* ordered SnS<sub>1.5</sub>Se<sub>0.5</sub> (Cm), 2D slab, 1-layer-thick film: r2SCAN+rVV10 computed band gap E<sub>g</sub> 1.44 eV
* Ru<sub>2</sub>GaP (P2<sub>1</sub>): PET-OMAD-S (machine-learned potential) V/N 13.5 A^3/atom
* (100)-oriented MnCoSi surface (Pnma), 8.4 Å slab: DFT-PBEsol net spin moment 1.30 μB/atom
* ordered Ba<sub>0.5</sub>Sr<sub>0.5</sub>Zr<sub>0.5</sub>Ti<sub>0.5</sub>O<sub>3</sub> (F-43m): PBE+U G<sub>VRH</sub> 95.14 GPa, Young's modulus (Voigt–Reuss–Hill average) 237.8 GPa, highest zone-center phonon frequency of the computed cell 780.7 1/cm, ν<sub>H</sub> 0.250, longitudinal sound speed in the polycrystalline material 7.151 km/s, transverse acoustic velocity v<sub>T</sub> in polycrystalline form 4.130 km/s
* W2Mo (P-3m1), (10-10) surface, 11.6 Å film: DFT-PBEsol mean distance to the closest neighbouring atom 2.622 Å, distance between the top and bottom atomic planes of the slab 9.938 Å, separation of the closest pair of atoms 2.537 Å
* ordered Hf<sub>0.25</sub>Zr<sub>0.75</sub> (P6<sub>3</sub>/mmc): MACE-MPA-0 (machine-learned potential) formation enthalpy 0.00 eV atom⁻¹
* (110)-oriented ordered Hf<sub>0.5</sub>Ti<sub>0.5</sub>O<sub>2</sub> surface (Pmc2<sub>1</sub>), 7.1 Å slab: DFT (LDA) (remark: doubtful: it includes the strain energy of another functional's geometry) surface energy 0.59 J m⁻²
* AlIn<sub>5</sub>WO<sub>12</sub> (P1): DFT (r2SCAN) average distance from In to its 6 nearest neighbors 2.198 Å
* WAsBr, 2D slab, with +2% equibiaxial strain applied in the sheet plane: LAK (remark: doubtful) electron affinity (EA) 4.95 eV
* (11-20)-oriented CdBe<sub>4</sub>S<sub>3</sub>Se<sub>2</sub> surface (R3m), 5.4 Å slab: DFT-PBEsol electron affinity (EA) 3.88 eV
* RuO<sub>2</sub>, film with its surfaces parallel to the (100) planes, approximately 9 Å thick, with Se on the outermost O sites: DFT (LDA) computed band gap E<sub>g</sub> 0.00 eV
* NbSe<sub>2</sub> (P6<sub>3</sub>/mmc), 2D slab, 3 ML: DFT (LDA) work function φ 5.86 eV; vs measured: NbSe2 (P63/mmc): work function 5.9 eV